Computed values

Task: estimate the TASK result for CdAl4As4Se [R3m].
Answer: directionally averaged hole effective mass (harmonic mean) 0.369 m_0

Q: What does r²SCAN give for Ag₂H₆N₂IBr [#6]?
A: The static dielectric constant is 7.

Task: estimate the PBEsol result for GaAl5N3As3 [P3m1] (remark: without LO-TO splitting).
Answer: highest optical phonon frequency at Γ 656 cm⁻¹

In experiments on unstrained SiS2 (I-42d), the volume is 21.34 Å³/atom (diffraction).
Task: estimate the BEEF-vdW result for CdI2-type SiS₂ (under uniaxial strain of +1% in the [11-20] direction).
Answer: V/N 20 Å³/atom